Simulation summary

[revPBE] Al4SbAsBi2 (space group P-4m2, #115), 3 + 3 superlattice (remark: doubtful: it includes the strain energy of another functional's geometry): formation energy from the elements = -0.09 eV atom⁻¹
[PBEsol] NbVCN (space group Pm, #6): formation energy from the elements = -0.75 eV atom⁻¹
[rev-vdW-DF2] GeC, sheet, two layers, turned 180°, C over a hollow: interlayer binding energy of the bilayer = 0.301 J/m2
[PET-OMAD-S (machine-learned potential)] CdMgSeS (space group I212121, #24), 1 + 1 superlattice: volume per atom = 25.3 A^3/atom
[PBEsol] HgFeSb2 (space group P-3m1, #164): volume per atom = 21.5 A^3/atom
[PBE] Ni7Si4 (space group P-6m2, #187): mean density of states in a window of roughly ±0.4 eV centred on EF = 0.504 states/eV per atom
[PBE+D3(BJ)] SbGaSe2S, 2D form, two layers, turned 180°, Se over S: calculated band-gap energy = 0.49 eV
[PBE+D3(BJ)] MoVS2Te2 (space group P3m1): calculated density = 6.442 g/cc, mean nearest-neighbour distance = 2.485 Å, unit cell dimension a = 3.326 Å, c-axis length = 12.54 Å, mean interatomic distance between tellurium and its 3 nearest neighbouring atoms = 2.702 Å
[PBEsol] W2NbTaGe2Si6 (space group Pm, #6), 1 + 1 superlattice: formation energy from the elements = -0.41 eV atom⁻¹
[r²SCAN+rVV10] NbTaS2F4 (space group P4/mmm, #123), 1 + 1 superlattice: mean density of states in a window of roughly ±0.4 eV centred on EF = 0.447 states/eV per atom
[PET-MAD-S 1.6 (machine-learned potential)] In2AlGaAs2Bi2 (space group Pmm2, #25), 2 + 2 superlattice: formation energy from the elements = -0.19 eV atom⁻¹
[PBEsol] Fe2CoNiB4 (space group Pm), 1 + 1 superlattice: mean density of states in a window of roughly ±0.4 eV centred on EF = 0.583 states/eV per atom, spin polarization near the Fermi level = -38.15 %, largest atomic spin magnetic moment = 0.846 μB
[PBEsol] molybdenum(VI) oxide (space group P4/nmm, #129): formation energy from the elements = -1.98 eV atom⁻¹ [lab value: MoO3 (molybdite, Pnma): formation enthalpy = -745.2 kJ/mol (298 K)]
[LDA] CdPbSeS (space group R3m, #160): electron band mass = 0.20 mₑ
[HSE06] indium monosulfide, 2D form, two layers, parallel, S over S: CBM depth below vacuum = 4.30 eV
[PBEsol] cubic perovskite BTO: unit cell dimension a = 3.982 Å, calculated density = 6.133 g/cc, mean nearest-neighbour distance = 2.156 Å, mean interatomic distance between barium and its 12 nearest neighbouring atoms = 2.816 Å [lab value: a = 4.009 Å (cubic, phase above 120 C), density = 6 g/cm³ (cubic perovskite, approximate)]
[LDA] titanium mononitride (space group P63/mmc, #194): mean density of states in a window of roughly ±0.4 eV centred on EF = 0.386 states/eV per atom
[PBEsol] molybdenum ditelluride, 2D form, two layers, turned 180°, Te over a hollow: ionization potential (IP) = 4.88 eV
[PET-OMat-S (machine-learned potential)] Sr4TeSe3 (space group Pm-3m, #221): G_Hill = 25.09 GPa, polycrystalline Young's modulus (Hill) = 61.88 GPa, elastic stiffness coefficient c11 = 87.23 GPa, elastic stiffness coefficient c12 = 14.36 GPa, elastic stiffness coefficient c44 = 19.47 GPa, highest Γ-point phonon frequency of the simulation cell = 158.6 cm-1
[MACE-MPA-0 (machine-learned potential)] PtNiPdFe (space group P4/mmm, #123), 1 + 1 superlattice: volume per atom = 13.8 A^3/atom
[PET-OMat-S (machine-learned potential)] AlCo2Ti (space group P4/mmm, #123): formation energy from the elements = -0.54 eV atom⁻¹ [lab value: AlCo2Ti (Fm-3m): formation enthalpy = -220 kJ/mol (powder, 298 K, high-temperature direct synthesis calorimetry)]
[PBEsol] NbHfCN (space group R3m, #160), 4 + 4 superlattice: volume per atom = 11.3 A^3/atom
[r²SCAN+rVV10] W2FeMnSi4 (space group Pmm2, #25), 1 + 1 superlattice (remark: doubtful: it includes the strain energy of another functional's geometry): formation energy from the elements = 0.02 eV atom⁻¹
[LDA] ferrous bromide, 2D form, two layers, parallel, Br over a deeper Br: mean density of states in a window of roughly ±0.2 eV centred on EF = 1.082 states/eV per atom, spin polarization near the Fermi level = -100 %, largest atomic spin magnetic moment = 3.441 μB